Within HSE06, AgBiP₂Se₆ [#146] is found to have a computed least direct gap of 2.36 eV. When AgBiP2Se6 (R-3) is measured, the smallest direct gap is 1.67 eV (20 K, micro-thermoreflectance).
In₂TiBr₆ [#225] was studied in HSE06, where its computed least direct gap equals 2.32 eV.
Within HSE06, Cs₃LaCl₆ [#167] is found to have a computed least direct gap of 6.61 eV, a density of 2.90 g/cm³ and an energy above competing phases of 2 meV/atom.
Within r2SCAN+rVV10, Ra₃(O₂)F₄ [#14] is found to have a computed least direct gap of 3.75 eV.
Within HSE06, AgNbO3 [Pm-3m] is found to have a computed least direct gap of 3.03 eV. In the lab, AgNbO3 (Pbcm) shows a band gap of 2.8 eV (polycrystal, UV-vis absorption).
Ba₂Zn₃As₂O₂ [#139] was studied in HSE06, where its computed least direct gap equals 1.15 eV.
Within HSE06, KTa(BO₃)₂ [#148] is found to have a computed least direct gap of 5.16 eV.
Within r2SCAN+U, FeAl3O6 [Pc] is found to have a computed least direct gap of 2.99 eV.